Calculated properties

Compound  Space group  System  Theory  Remark  Result  expt.
orthorhombic Ru1 Ta5  Cmmm  [010], [100] shear strain component = +1.5%  HSE06  -  average DOS within approximately ±0.2 eV of the Fermi level 0.615 states/eV per atom; strain energy 0.637 meV per atom; shear stress τ 0.875 GPa  -
rhombohedral O6 Sc1 Y3  R-3  at 8 GPa  DD-RSH-CAM  -  calculated band gap 7.73 eV  -
monoclinic Ca2 O6 Rh1 Zn1  C2/m  at 10 GPa  PBEsol  doubtful: two programs disagree under PBEsol  net magnetic moment μ 0.24 μB/atom  -
tetragonal As3 Hf1 Sc2  I4/mmm  -  LAK  -  calculated band gap 0.00 eV  -
trigonal Ag1 S2 Sc1  P3m1  -  r2SCAN  -  direction-averaged hole mass mh (harmonic mean) 0.481 mₑ; polycrystalline shear modulus in the Voigt-Reuss-Hill approximation 20.66 GPa; VRH Young's modulus 56.71 GPa; elastic modulus C11 114.3 GPa; elastic modulus C12 47.35 GPa  -
Ni3Ag2Cu2  I4mm  -  PBEsol+DMFT  -  calculated band gap 0.00 eV  -
rhombohedral Br1 F2 Na1  R-3m  -  LDA  -  direction-averaged hole mass mh (harmonic mean) 1.060 mₑ  -
Ta4Pt5Pd  P4/mmm  -  r2SCAN  -  atomic volume 16.0 Å3/atom  -
HfSe  P63/mmc  on the lattice of TiSe  PBEsol  -  average DOS within approximately ±0.2 eV of the Fermi level 0.334 states/eV per atom; average band velocity magnitude at EF 4.621 10⁵ m/s  -
pyrite platinum pernitride  -  -1% (111) biaxial strain  PBEsol  -  calculated band gap 1.62 eV  -
rhombohedral C2 Ni1 O6 Pb1  R-3m  at 7.5 GPa  HSE06  -  ΔV/V0 -7.110 %  -
trigonal Fe1 Ir1 Pt6  P-3m1  -  PBEsol  -  average DOS within approximately ±0.4 eV of the Fermi level 1.307 states/eV per atom; spin polarization near the Fermi level -9.78 %; maximum local spin moment 3.204 μB  -
PtNi3  I4/mmm  -  PBEsol  -  calculated band gap 0.00 eV  -
tetragonal In1 Na1 S2  I-42d  -  r2SCAN  -  ρ_calc 3.175 g cm⁻³; avg. NN distance rNN 2.545 Å; a 6.477 Å; unit-cell edge length c 10.07 Å; average distance from the Na site to its 4 nearest neighbors 2.770 Å  -
rhombohedral Gd1 K1 S1 Se1  R3m  keeping the KLaSSe lattice  LC-ωPBE  -  net magnetic moment μ 1.75 μB/atom  -
orthorhombic In2 O5 Si1  Pnma  -  MACE-MPA-0 (machine-learned potential)  without LO-TO splitting  highest Γ-point phonon frequency 1001 cm⁻¹  -
cubic Cl6 Cs2 Na1 Yb1  Fm-3m  -1.2% (001) biaxial strain  SOGGA11-X  4f levels left out  calculated band gap 8.47 eV  Cl6 Cs2 Na1 Yb1 (Fm-3m): optical gap = 4.12 eV (nanostructure, UV-vis absorption)
rhombohedral In2 S1 Se2  R3m  -  r²SCAN+rVV10  doubtful: it includes the strain energy of another functional's geometry  E_f -0.69 eV atom⁻¹  -
orthorhombic Au1 Br3 Fr4  Cmmm  -  TASK  -  average electron effective mass 0.69 mₑ  -
monoclinic Ag2 O4 Si1 Zn1  C2/m  -  r2SCAN  -  E_f -1.54 eV atom⁻¹  -
tetragonal Bi1 Mg1 P1 Sr2  P4/mmm  -  PBEsol  -  atomic volume 31.9 Å3/atom  -
SrAu4Sn  F-43m  on the lattice of CaAu4Sn  PBEsol  -  calculated band gap 0.00 eV  -
rhombohedral B2 Ga1 O6 Sc1  R-3  -  PET-OMat-S (machine-learned potential)  -  elastic modulus C44 77.45 GPa; VRH Poisson's ratio 0.272; isotropic aggregate VP 8.539 km/s; polycrystalline transverse sound velocity 4.778 km/s; Debye temperature (elastic) 745.1 K  -
hexagonal Pd1 Si1 Y1  P63/mmc  -  r2SCAN  doubtful: it relaxed to a cell whose proportions differ from the given one's by over 8%  elastic modulus C33 105.4 GPa; elastic modulus C44 44.81 GPa; VRH Poisson's ratio 0.336; isotropic aggregate VP 5.096 km/s; polycrystalline transverse sound velocity 2.533 km/s; Debye temperature (elastic) 311.7 K  -
Ni3Co3Ga2  Pmmm  +3.6% biaxial strain in the (001) plane  PBEsol  -  first-shell Ga bond distance (max.) 2.592 Å; out-of-plane strain ε⊥ for the (001) orientation -4.852 %  -
trigonal Cd3 Hg2 S8 Zn3  P3m1  uniaxially strained by -1.5% along [0001], zero transverse strain  PBEsol  -  calculated smallest direct gap 0.610 eV  -
tetragonal Ni1 Re5  P4/mmm  keeping the Mn5Ni lattice  PBEsol  -  average DOS within approximately ±0.2 eV of the Fermi level 0.675 states/eV per atom  -
hexagonal C2 Sn1 Ta4 Zn1  P-6m2  keeping the Ta4ZnGaC2 lattice  vdW-DF  -  average DOS within approximately ±0.2 eV of the Fermi level 0.512 states/eV per atom  -
trigonal Hf3 S2 Se6 Zr1  P3m1  -  r²SCAN+D3(BJ)  -  ρ_calc 6.585 g cm⁻³; avg. NN distance rNN 2.627 Å; a 3.724 Å; unit-cell edge length c 24.45 Å; average distance from the Zr site to its 6 nearest neighbors 2.626 Å  -
Be3Cd3SeTe5  P3m1  on the lattice of Be3Zn3SeTe5  r2SCAN  -  average electron effective mass 0.24 mₑ  -
FeSi-type ruthenium monosilicide  -  +0.8% axial strain in the [110] direction  PBEsol+DMFT  -  calculated band gap 0.00 eV  unstrained RuSi (P213): band gap = 0.31 eV (activated resistivity)
tetragonal ordered Cr4In0.5Ga0.5  P4/m  -  r2SCAN  -  average DOS within approximately ±0.2 eV of the Fermi level 0.099 states/eV per atom; maximum local spin moment 2.354 μB  -